Computed values

Calculations on MgCl2 in P42/mnm (+1% biaxial strain in the (001) plane) with PBE+D3 yield a calculated band gap Eg of 4.1 eV. As measured, unstrained MgCl2 (R-3m) has a band gap of 9.2 eV.
With GGA-PBEsol, we obtain for ordered Sn0.1Si0.4Ge0.5 in I-4 ([001] axis strained uniaxially by -0.5%) a hole effective mass (harmonic mean over directions) of 0.161 m₀, an energy relative to the unstrained structure of 0.181 meV/atom and a σ (uniaxial, tension positive) of -0.482 GPa.
Calculations on CuCdS2 in P-4m2 with PET-OMat-S (machine-learned potential) yield a bulk modulus of 65 GPa.
Calculations on BiSbTe4 in C2/m with HSE yield a calculated band gap Eg of 0.0 eV.
With GGA-PBEsol, we obtain for TaNbO5 in Pm an atomic volume of 14 A^3/atom.
With revPBE, we obtain for Cu2NF in P-4m2 (remark: without LO-TO splitting) a highest phonon wavenumber at q = 0 (without LO–TO splitting) of 626 cm-1.
Calculations on ZrTi3O8 in Immm (-1% biaxial strain in the (001) plane) with GGA-PBEsol yield an atomic volume of 11 A^3/atom.
Calculations on PdNiPb in P4/nmm (on the lattice of PdNiGe) with GGA-PBEsol yield a ⟨dNN⟩ of 2.477 Å and an avg. NN distance at the Pb site (9 neighbors) of 2.507 Å.
With SevenNet-0 (machine-learned potential), we obtain for CSi3 in R3m (remark: without LO-TO splitting) a highest phonon wavenumber at q = 0 (without LO–TO splitting) of 683 cm-1.
Calculations on a two-dimensional structure of HfSSe with HSE (remark: doubtful) yield an IP of 6.3 eV.
With r²SCAN, we obtain for K2TeOF4 in Cmcm (at 5 GPa) a cell parameter a of 6.071 Å, a length of lattice vector b of 12.43 Å, a lattice constant c of 6.407 Å, a calculated density of 4.092 g/cm3, a ⟨dNN⟩ of 2.136 Å and a distance from fluorine to the closest atom in its first coordination shell of 2.053 Å. As measured, K2TeOF4 (Cmcm) has a = 6.3, b = 13.989, c = 6.517 Å (diffraction, on the paper's own axes).
With GGA-PBEsol, we obtain for MgInAlO4 in R3m ([0001] axis strained uniaxially by +1.5%) an avg. transverse strain εT of -0.435 %.
With GGA-PBE, we obtain for Ge3Si3N8 in P-6 (remark: doubtful) a hole effective mass (harmonic mean over directions) of 4.517 m₀.
With PET-MAD-S 1.6 (machine-learned potential), we obtain for LiPb in P4/mmm a Voigt–Reuss–Hill shear modulus of 10.30 GPa, a VRH-averaged elastic modulus E of 28.18 GPa, an elastic stiffness c11 of 47.18 GPa, an elastic stiffness c12 of 29.65 GPa, an elastic stiffness c13 of 29.61 GPa and an elastic stiffness c33 of 47.62 GPa.
With r²SCAN, we obtain for a two-dimensional structure of VSnSe4 (+2% in-plane uniaxial strain perpendicular to the shortest lattice vector, other dimensions fixed) (remark: doubtful) a spin polarization around the Fermi energy of 63.34 % and a highest spin moment of any atom of 1.236 Bohr magnetons.
With GGA-PBE, we obtain for Pt8In2Bi in P4/mmm a mean density of states in a window of roughly ±0.4 eV centred on EF of 0.498 states/eV per atom.
Calculations on cubic perovskite CaRuO3 (in the SrRuO3 lattice) with LDA yield a calculated band gap Eg of 0.0 eV. As measured, unstrained CaRuO3 (Pnma) has a band gap of 0 eV (a metal, no gap).
With GW (G0W0@PBE), we obtain for NiAs-type MgTe in P63/mmc (+2% (10-10) biaxial strain, out-of-plane dimension fixed) a calculated band gap Eg of 1.6 eV. In the lab, unstrained MgTe (phase not stated) shows a band gap of 3.49 eV.
Calculations on Tl5Bi3 in I4/mcm with LDA yield a mean density of states in a window of roughly ±0.4 eV centred on EF of 0.520 states/eV per atom.
Calculations on La3Co5HfO14 in P1 with PBE+U yield a net magnetic moment μ of 0.2 μB/atom.
With PBE+U, we obtain for BaVGe3O9 in P-6c2 an atomic volume of 15 A^3/atom.
With HSE06@PBE, we obtain for HfSi5N8 in R-3m a calculated band gap Eg of 3.3 eV.
With SCAN, we obtain for ordered GeS0.125Se0.5Te0.375 in Pm a me* of 0.26 m₀.
Calculations on antiperovskite Li3OCl (+2.25% (111) biaxial strain, out-of-plane dimension fixed) with PET-OMAD-S+D3(BJ) (machine-learned potential) yield an energy relative to the unstrained structure of 5.302 meV/atom and an avg. in-plane stress (+ = tension) of 3.281 GPa.
With PET-OMat-S (machine-learned potential), we obtain for ZrW3O8 in P-4m2 (remark: doubtful: it relaxed to a cell whose proportions differ from the given one's by over 8%; without LO-TO splitting) a highest phonon wavenumber at q = 0 (without LO–TO splitting) of 589 cm-1.
With r²SCAN, we obtain for Mg2Cd3ZnTe6 in C222 ([100] axis strained uniaxially by -0.5%) a hole effective mass (harmonic mean over directions) of 0.311 m₀, an energy relative to the unstrained structure of 0.082 meV/atom and a σ (uniaxial, tension positive) of -0.131 GPa.
With GGA-PBEsol, we obtain for Pb2RuHfO6 in I4/m an atomic volume of 13 A^3/atom.
With GFN1-xTB (tight binding), we obtain for TiO2 in Pnma (+1% biaxial strain in the (010) plane) (remark: doubtful: it relaxed to a cell whose proportions differ from the given one's by over 8%) a calculated Eg (direct) of 2.165 eV. When unstrained TiO2 (anatase, I41/amd) is measured, the smallest direct gap is 3.5 eV.
Calculations on Cs2SeBr6 in Fm-3m ([111] axis strained uniaxially by -2.4%) with GGA-PBEsol yield a wavenumber of the lowest-lying optical phonon at the Brillouin zone centre (negative if imaginary) of 35.44 cm-1, an ε∞ (isotropic average) of 4.603 and a direction-averaged n(0) of 2.145.
Calculations on CuPt-type GaAs0.5Sb0.5 (Pm chemical order, 50% hetero-pairs) with LDA (remark: doubtful: it includes the strain energy of another functional's geometry) yield an energy relative to the R3m ordering of -0.004 meV/atom.
With SCAN, we obtain for Ge2SbScO5 in P3m1 (remark: doubtful: it includes the strain energy of another functional's geometry) an E_f of -1.7 eV/atom.
With PET-OMat-S (machine-learned potential), we obtain for Ti3InN4 in Pm-3m an atomic volume of 11 A^3/atom.